Simulation summary

## CdHgZn2Se4 in P3m1, +1% biaxial strain in the (11-20) plane
RPBE results
volume per atom: 29 Å^3/atom

## Heusler MnPd2Sb in Fm-3m
DFT-PBEsol results
volume per atom: 16 Å^3/atom
experiment: volume 16.57 Å³/atom (diffraction)

## ordered Ge0.7Si0.3 in R3m, under 0.5 GPa pressure
MACE-MPA-0 (machine-learned potential) results
volume per atom: 22 Å^3/atom

## Pt1 S4 Sn1 in C2/m, uniaxial strain ∥ [001]: +3%
PET-OMat-S+D3(BJ) (machine-learned potential) results
volume per atom: 21 Å^3/atom

## cubic BaSi2
PET-OMat-S (machine-learned potential) results
volume per atom: 26 Å^3/atom
experiment: BaSi2 (P-3m1): volume 25.20 Å³/atom (diffraction)

## Hf2 S2 Se4 Zr1 in Cm, under 8 GPa pressure
PBE+D3(BJ) results
volume per atom: 20 Å^3/atom

## Al1 Hf1 N2 Y1 Zr3 in P3m1
DFT-PBEsol results
volume per atom: 17 Å^3/atom

## Al1 Ga1 In4 P6 in Pm, uniaxial strain ∥ [100]: +3%
PET-MAD-S 1.6 (machine-learned potential) results
volume per atom: 24 Å^3/atom